Calculated properties

crystal; space group; method; result; experimental value
Gd(NO3)(OH)2; P21; r2SCAN+D4; "unit-cell parameter a 6.280 Å; b 3.716 Å; c lattice constant 7.689 Å; unit cell parameter beta 96.79 °"; -
SrCu2O2; I41/amd; rVV10; "unit-cell parameter a 5.537 Å; c lattice constant 9.890 Å"; a = 5.48, c = 9.82 Å